First-principles data

Measurements on CsYCdSe3 (Cmcm) find a volume of 30.91 Å³/atom (153 K, diffraction). We ran PET-OMat-S (machine-learned potential) on CsYCdSe3 [Cmcm] and found that its cell volume per atom is 33 Å³ per atom.
When C5H3BrN2O2 [P1] (4 GPa) is calculated with r2SCAN+D3(BJ), the computed band-gap energy is 2.0 eV.